Simulation summary

Cu2GeSe3 (0 1 0) surface (Cc), 11.8 Å thick | DFT (LDA) | calculated electronic band gap: 0.17 eV [experiment: bulk Cu2GeSe3 (Cc): band gap = 0.81 eV (300 K, optical absorption edge)]
Bi2SeSI2 (Pmc21) | HSE06+D3(BJ) | calculated electronic band gap: 2.27 eV
HgBaO2 (11-20) surface (R-3m), 8.4 Å thick | PBE0@PBE | calculated electronic band gap: 4.38 eV
ZnCd2S2Se (0 1 0) surface (Imm2), 4.1 Å thick | HSE06@PBE | calculated electronic band gap: 2.74 eV
LiGaAsI (R3m) | HSE06@PBE | calculated electronic band gap: 1.24 eV
t-ZrO2 (1 0 0) surface, 5.4 Å thick | DFT-PBE | calculated electronic band gap: 2.60 eV [experiment: bulk ZrO2 (tetragonal, P42/nmc): band gap = 5.8 eV]
ZnPd, slab cut parallel to the (101) plane, about 9 Å thick, with gold in place of the outermost zinc | DFT (LDA) | calculated electronic band gap: 0.00 eV
AlInO3 (R3c) | DFT-HSE06 | calculated electronic band gap: 4.13 eV
In4AlP5 (I-4), (100) surface, 9.3 Å film | DFT-PBE | calculated electronic band gap: 1.06 eV [experiment: Al0.2In0.8P (P63mc): band gap = 1.8 eV (nanostructure, 300 K, broad cathodoluminescence peak assigned to the shell)]
rutile GeO2 (1 0 1) surface (P42/mnm), 9.7 Å thick | DFT-r2SCAN | calculated electronic band gap: 2.53 eV [experiment: bulk GeO2 (rutile, P42/mnm): band gap = 4.68 eV]
monoclinic NbYO4 (0 1 0) surface, 10.9 Å thick | DFT-PBEsol | calculated electronic band gap: 3.41 eV [experiment: bulk NbYO4 (monoclinic fergusonite, C2/c): band gap = 4.55 eV (powder, UV-vis diffuse reflectance)]
TiTaSi4 (1 1 0) surface (F222), 4.1 Å thick | DFT-PBE | calculated electronic band gap: 0.00 eV